Computed values

## HfTiS4 (P2/m, #10)
CAM-B3LYP results
calculated E_gap: 3.58 eV

## rock-salt ZnO, ε = +1% along [001], all other strain components zero
r2SCAN50 results
calculated E_g (direct): 7.717 eV
energy difference ΔE with respect to the unstrained lattice: 0.869 meV atom⁻¹
stress along the uniaxial loading direction (positive for tension): 2.907 GPa
expt.: unstrained ZnO (P63mc): band gap 3.4 eV

## TaTiN2 (P321, #150)
PET-OMAD-S (machine-learned potential) results
remark: without LO-TO splitting
highest-frequency Γ mode without LO–TO splitting: 730 cm-1

## orthorhombic BeSiN2 (Pna21), at 10 GPa
DD-PBE0 results
calculated E_gap: 7.09 eV

## ZrSi3C4 (R3m, #160)
MACE-MPA-0 (machine-learned potential) results
heat of formation: -0.04 eV/atom

## Ta2GaC MAX phase (P63/mmc, #194), under biaxial strain of -1.2% in the (0001) plane
SevenNet-l3i5 (machine-learned potential) results
energy difference ΔE with respect to the unstrained lattice: 2.965 meV atom⁻¹
mean in-plane stress σ_∥ (positive = tensile): -2.775 GPa

## Ti3AgN2 (P63/mmc, #194)
DFT-HSE06 results
remark: doubtful: it includes the strain energy of another functional's geometry
heat of formation: -1.26 eV/atom

## Ba2AuAs (R-3m, #166)
PET-OMAD-S (machine-learned potential) results
remark: without LO-TO splitting
highest-frequency Γ mode without LO–TO splitting: 128 cm-1

## MgCd2ZnTe4 (Pmm2)
DFT-HSE06 results
V/N: 33.3 Å3/atom

## Ca2SnSe2S2 (Pbam)
DFT-r2SCAN results
electron effective mass: 0.32 mₑ

## Sc2ZrIn (P4/mmm, #123), under biaxial strain of +1% in the (001) plane
DFT-PBEsol results
calculated E_gap: 0.00 eV

## SnGe2N4 (Imma)
DFT-PBEsol results
remark: without LO-TO splitting
highest-frequency Γ mode without LO–TO splitting: 776 cm-1

## In4GaAsSb4 (R3m, #160)
PET-OMat-S (machine-learned potential) results
V/N: 33.9 Å3/atom

## In4Al2NSbAs4 (Pm, #6)
DFT-HSE06 results
V/N: 25.0 Å3/atom

## MoAl2Cu (P4/mmm, #123)
DFT-HSE06 results
remark: doubtful
average electron speed at the Fermi level: 6.401 10⁵ m/s

## MgGeN2 (P3m1), -1% uniaxial strain along [0001]
PBE0 results
calculated E_gap: 2.19 eV
expt.: MgGeN2 (Pna21): band gap 4.28 eV (film, optical transmittance)

## Ta5Fe (P4/mmm), +2.4% biaxial strain in the (100) plane, other dimensions held
DFT-PBEsol results
magnetization M: 0.08 μB/atom

## VW2CN2 (Amm2, #38)
DFT-r2SCAN results
ρ(300 K): 19.3 μΩ·cm

## SrCaPd2Si2 (P4mm)
DFT-r2SCAN results
heat of formation: -0.69 eV/atom

## InAl2N3 (P3m1), +0.75% biaxial strain in the (10-10) plane
AK13 results
mean clamped-ion dielectric constant: 4.903
zero-frequency electronic refractive index (directional average): 2.214

## Sn2Ge2SSe3 (Pm, #6), (001) plane strained biaxially by +3%, remaining dimensions unchanged
r2SCAN+rVV10 results
nearest-neighbor distance averaged over all atoms: 2.608 Å
shortest Sn nearest-neighbour distance: 2.619 Å
largest Sn–ligand distance in the first coordination shell: 2.760 Å

## HgZn2Te3 (Imm2)
PET-OMAD-S+D3(BJ) (machine-learned potential) results
remark: without LO-TO splitting
highest-frequency Γ mode without LO–TO splitting: 200 cm-1

## HfMo3C2N2 (P3m1, #156)
MACE-MPA-0 (machine-learned potential) results
remark: without LO-TO splitting
highest-frequency Γ mode without LO–TO splitting: 576 cm-1

## Pd3In2S2 (R-3m, #166)
DFT (LDA) results
calculated E_gap: 0.00 eV

## Mg2BN2Br (C2/c, #15)
DFT-PBEsol results
V/N: 15.3 Å3/atom

## GaAl2P2As (I-4m2, #119)
GFN1-xTB (tight binding) results
Voigt–Reuss–Hill shear modulus: 34.75 GPa
isotropic Young's modulus in the Voigt–Reuss–Hill (VRH) scheme: 89.10 GPa
elastic stiffness c11: 122.0 GPa
elastic stiffness c12: 29.92 GPa
elastic stiffness c13: 52.77 GPa
elastic stiffness c33: 98.78 GPa

## Ag2PbBr4 (C2/m)
DFT-PBEsol results
min. optical phonon freq. at Γ (imag. as negative): 18.06 cm-1
mean clamped-ion dielectric constant: 5.132
zero-frequency electronic refractive index (directional average): 2.265

## YPtGe3 (I4mm, #107)
DFT-PBEsol results
remark: without LO-TO splitting
highest-frequency Γ mode without LO–TO splitting: 259 cm-1

## SrMg2As2O8 (R-3, #148)
r2SCAN+D3(BJ) results
min. optical phonon freq. at Γ (imag. as negative): 74.48 cm-1
mean clamped-ion dielectric constant: 3.043
zero-frequency electronic refractive index (directional average): 1.744
birefringence Δn (n_e − n_o): -0.015

## ZrTiMo2N4 (Pmmm)
DFT-HSE06 results
calculated E_gap: 0.00 eV

## Cu2Al2SeS3 (C2, #5), -1% uniaxial strain parallel to [010]
DFT-r2SCAN results
energy difference ΔE with respect to the unstrained lattice: 0.371 meV atom⁻¹
stress along the uniaxial loading direction (positive for tension): -0.624 GPa

## Rb2MnI5Br (I4mm, #107)
DFT-HSE06 results
mean density of states in a window of roughly ±0.2 eV centred on E_F: 0.160 states/eV per atom
spin polarization around the Fermi energy: 58.10 %
largest local magnetic moment (spin contribution): 3.933 μB